DFT results

Hf1 O6 Pb2 Sn1 in P4/mmm, keeping the Pb2SnTiO6 lattice / PBEsol / theoretical minimum direct energy gap 2.490 eV
ε-hafnium dihydride / r²SCAN / density of states within about 0.2 eV of the Fermi energy 0.171 states/eV per atom / average band velocity magnitude at E_F 5.031 10⁵ m/s
GaTe (gallium telluride), atomically thin sheet, strained +3% along both in-plane axes / PBEsol / elastic strain energy 14.01 meV atom⁻¹ / mean in-plane 2D stress (positive = tensile) 2.007 N/m
Mg3NiCr8O16 in Cm / PBE+U / mean atomic volume 10.8 Å³ per atom
Cr3 Te1 in Fm-3m / PW91 (remark: doubtful) / net magnetization 0.00 μ_B/atom
Mo1 Se6 Te2 W3 in Pmm2 / LDA / theoretical electronic band gap 0.71 eV
C4 Ta5 Ti3 in P3m1 / r²SCAN / mean atomic volume 13.4 Å³ per atom
Pb2 S1 Se1 in R-3m / HSE06@PBE / theoretical electronic band gap 0.59 eV [measured: PbS0.5Se0.5 (alloy, Fm-3m): band gap = 0.33 eV (300 K)]
Ag1 In1 O1 in P4222 / PBE / density of states within about 0.4 eV of the Fermi energy 0.262 states/eV per atom
As3 Cd2 Na5 in I4/mmm / PET-OMat-S (machine-learned potential) / elastic constant C44 20.40 GPa / Hill-averaged Poisson ratio 0.246 / speed of sound (longitudinal, polycrystalline) 3.763 km/s / transverse wave speed c_T in a polycrystalline solid 2.185 km/s / Debye temperature derived from elastic moduli 248.8 K
Ge6 Si5 Sn1 in P3m1 / PBE0 / theoretical minimum direct energy gap 0.791 eV
Ge1 O4 Si1 in P-421m, uniaxially strained by +1.5% along [001] / PET-MAD-S 1.6 (machine-learned potential) / mean atomic volume 8.6 Å³ per atom
MoTaW2 in Cmm2 / PBE / density of states within about 0.2 eV of the Fermi energy 0.400 states/eV per atom / average band velocity magnitude at E_F 7.123 10⁵ m/s
Ge3 Mo1 Si3 W2 in Cm / PBEsol / cell parameter a 8.000 Å / b 4.602 Å / lattice parameter c 7.983 Å / ρ 9.995 g/cm^3 / mean nearest-neighbour distance 2.614 Å / conventional unit-cell parameter β 120.0 °
Au7 Cu3 in C2, ε_biax = +1.5% in the (100) plane / PBE (remark: doubtful: the k-mesh, or the interpolation on it, may be too coarse) / density of states within about 0.2 eV of the Fermi energy 0.338 states/eV per atom
Cd1 Zn3 in Pmm2 / PBEsol / density of states within about 0.2 eV of the Fermi energy 0.269 states/eV per atom / average band velocity magnitude at E_F 10.98 10⁵ m/s